Computed values

According to r2SCAN meta-GGA, Cu2MgSiSe4 (I-42m, tetragonal) has a largest linear electro-optic coefficient of 1.66 pm/V, a maximum n³r of 32.5 pm/V and a largest n³r divided by the dielectric constant along the field of 3.53 pm/V.
At the r2SCAN+SOC level, electrons in the conduction band of LaZnSbO (P4/nmm, tetragonal) (remark: The undoped crystal's own electrons and holes change the coefficient by 10 μV/K or more up to 10¹⁹ per cm³ at 300 K, up to 10¹⁹ at 600 K and up to 10²⁰ at 900 K, and the second set's often at heavier doping and lower temperature too. Those values hang on the gap, and on giving electrons and holes the same relaxation time. r2SCAN can close a real gap. HSE06 gives these bands a gap of 0.36 eV) shows a S at carrier concentration 1e+18 cm⁻³ and T = 900 K of -35 μV K⁻¹, a S at carrier concentration 1e+19 cm⁻³ and T = 900 K of -52 μV K⁻¹ and a S at carrier concentration 1e+20 cm⁻³ and T = 900 K of -91 μV K⁻¹.
According to r2SCAN+rVV10, Y2C electride (R-3m) has an atomic volume of 22.9 Å^3/atom. When Y2C (R-3m) is measured, the volume is 22.71 Å³/atom (diffraction).
According to r2SCAN+rVV10 and r2SCAN, copper(I) dicyanamide (CuC2N3) (Cmcm, orthorhombic) has a wavenumber of the most intense Raman band of 2351 1/cm, an integrated intensity of the strongest Raman line as a percentage of the total of 49, an absolute Raman scattering efficiency of the strongest line of 3500 ×10⁻⁹ per cm per sr, a spectrally integrated Raman efficiency (all bands) of 7100 ×10⁻⁹ per cm per sr and a mean optical dielectric constant of 4.40.
According to r2SCAN+rVV10, ordered Hg0.5Cd0.5S (R3m, rhombohedral) has an energy above hull (E_hull) of 25 meV atom⁻¹, a cohesive energy of 2.55 eV atom⁻¹, a ρ_calc of 6.19 g/cm^3 and a formation energy per atom including spin-orbit coupling of -0.494 eV atom⁻¹.
According to r2SCAN+SOC, ordered CdTe0.5Se0.5 (R3m, rhombohedral) (remark: The undoped crystal's own electrons and holes change the coefficient by 10 μV/K or more up to 10¹⁸ per cm³ at 600 K and up to 10¹⁹ at 900 K, and the second set's often at heavier doping and lower temperature too. Those values, of which some even have their sign reversed, hang on the gap, and on giving electrons and holes the same relaxation time. r2SCAN usually makes a gap too narrow. HSE06 gives these bands a gap of 0.77 eV) has an undoped conductivity σ divided by scattering time τ at 300 K of 0.00024 ×10¹⁸ per Ω m s, an undoped conductivity σ divided by scattering time τ at 600 K of 0.041 ×10¹⁸ per Ω m s and an undoped conductivity σ divided by scattering time τ at 900 K of 0.29 ×10¹⁸ per Ω m s.
At the r2SCAN meta-GGA level, Ba3Sc2O6 (I4/mmm, tetragonal) shows an enthalpy of formation of -3.33 eV atom⁻¹.
At the r2SCAN and r2SCAN+rVV10 level, CuGaI4 (I-4, tetragonal) shows an optical dielectric constant of 4.87, an ionic permittivity of 1.31, a n of 2.21, a birefringence Δn of 0.105, a normal-incidence reflectance below the band gap of 0.141 and an electronic part of the polarisability (αel) of 28.4 Å³ per formula unit.
At the r2SCAN meta-GGA level, β-tungsten diphosphide shows a nearest-neighbour spacing d(P–P) of 2.16 Å and a nearest-neighbour W–P distance of 2.49 Å.
At the r2SCAN+rVV10 level, La2ZrSe5 (Pnma, orthorhombic) (T = 600 K) shows a median free path ℓ of the phonons that carry heat of 7.6 nm, a median vg of heat-carrying phonons of 2.1 km/s and a τ_median of heat-conducting phonons of 3.3 ps.
According to r2SCAN meta-GGA, TiCu3 (Pmmn, orthorhombic) has a per-axis rms displacement of Ti atoms from equilibrium at 0 K of 0.043 Å and a per-axis rms displacement of Cu atoms from equilibrium at 0 K of 0.042 Å.
According to HSE06+SOC, electrons in the conduction band of cubic potassium zinc fluoride has a maximum power factor divided by relaxation time at 300 K of 2.8 ×10¹⁰ W/(m K² s), a maximum power factor divided by relaxation time at 600 K of 8.0 ×10¹⁰ W/(m K² s) and a maximum power factor divided by relaxation time at 900 K of 14 ×10¹⁰ W/(m K² s).
At the r2SCAN+U and HSE06 level, V5W3O20 (P1, triclinic) shows an ωLO,max of 1062 1/cm.
According to r2SCAN meta-GGA, CrP2F (Cmcm, orthorhombic) (remark: has imaginary modes) has a largest imaginary phonon frequency of -58 1/cm and an ω_max of 477 1/cm.
According to r2SCAN+SOC, holes in Zn3BeTe4 (I-42m) has a S at carrier concentration 1e+18 cm⁻³ and T = 600 K of 549 μV K⁻¹, a S at carrier concentration 1e+19 cm⁻³ and T = 600 K of 352 μV K⁻¹, a S at carrier concentration 1e+20 cm⁻³ and T = 600 K of 171 μV K⁻¹ and a S at carrier concentration 1e+21 cm⁻³ and T = 600 K of 58 μV K⁻¹.
According to r2SCAN meta-GGA, calcium tellurite (CaTeO3) (P2_1, monoclinic) (remark: without LO-TO splitting) has a maximum zone-center phonon frequency (no LO-TO splitting) of 803 1/cm.
According to HSE06+SOC, p-type carriers in sodium tetrafluoroaluminate (NaAlF4) (Cmcm, orthorhombic) has a maximum power factor divided by relaxation time at 300 K of 20 ×10¹⁰ W/(m K² s), a maximum power factor divided by relaxation time at 600 K of 33 ×10¹⁰ W/(m K² s) and a maximum power factor divided by relaxation time at 900 K of 41 ×10¹⁰ W/(m K² s).
At the r2SCAN+U level, CaMgCoF6 (P-31c) shows a per-axis rms displacement of Ca atoms from equilibrium at 0 K of 0.048 Å, a per-axis rms displacement of Mg atoms from equilibrium at 0 K of 0.051 Å, a per-axis rms displacement of Co atoms from equilibrium at 0 K of 0.043 Å and a per-axis rms displacement of F atoms from equilibrium at 0 K of 0.063 Å.
At the r2SCAN meta-GGA level, SrGaO(BO3) (Pccn, orthorhombic) shows an average on-site force constant of Sr of 121 N/m, an average on-site force constant of Ga of 404 N/m, an average on-site force constant of B of 620 N/m and an average on-site force constant of O of 310 N/m.
According to HSE06+SOC, p-type carriers in magnesium thioaluminate (MgAl2S4) (R-3m, rhombohedral) has a S at carrier concentration 1e+18 cm⁻³ and T = 600 K of 720 μV K⁻¹, a S at carrier concentration 1e+19 cm⁻³ and T = 600 K of 522 μV K⁻¹, a S at carrier concentration 1e+20 cm⁻³ and T = 600 K of 325 μV K⁻¹ and a S at carrier concentration 1e+21 cm⁻³ and T = 600 K of 131 μV K⁻¹.
At the r2SCAN meta-GGA level, AgIn(SeO4)2 (C2/m, monoclinic) shows an rms displacement of Se along the a axis at 298 K of 0.103 Å, a r.m.s. amplitude of vibration of selenium parallel to the b axis at 298 K of 0.084 Å, an rms thermal displacement of Se atoms parallel to c at 298 K of 0.106 Å, an rms displacement of O along the a axis at 298 K of 0.140 Å, a r.m.s. amplitude of vibration of oxygen parallel to the b axis at 298 K of 0.134 Å and an rms thermal displacement of O atoms parallel to c at 298 K of 0.131 Å.
According to r2SCAN+U, MnSiO3 (P21/c) has a directionally averaged linear thermal expansion coefficient αL at 100 K of 5.2 ppm/K, a directionally averaged linear thermal expansion coefficient αL at 200 K of 7.9 ppm/K, a directionally averaged linear thermal expansion coefficient αL at 300 K of 9.0 ppm/K, a directionally averaged linear thermal expansion coefficient αL at 400 K of 9.6 ppm/K, a directionally averaged linear thermal expansion coefficient αL at 500 K of 10.0 ppm/K and a directionally averaged linear thermal expansion coefficient αL at 700 K of 10.4 ppm/K.
According to r2SCAN+U, Sr2LaFe3O9 (P-3m1, trigonal) has an atomic volume of 11.6 Å^3/atom.
At the r2SCAN+rVV10 level, gallium(III) telluride (Ga2Te3) (Cc, monoclinic) (T = 300 K) shows a κph of 3.2 W/m·K, a κ_lat without phonon-isotope scattering of 3.3 W/m·K, a lattice contribution to the thermal conductivity with 100 nm grains of 2.0 W/m·K, a lattice component of thermal diffusivity of 2.5 mm²/s, an isochoric heat capacity Cv of 1.28 MJ/(m³ K) and a heat-capacity-weighted anharmonic linewidth (% of frequency) of 1.1. Experimentally, Ga2Te3 (α, F-43m) has a thermal conductivity of 0.47 W/(m K) (300 K).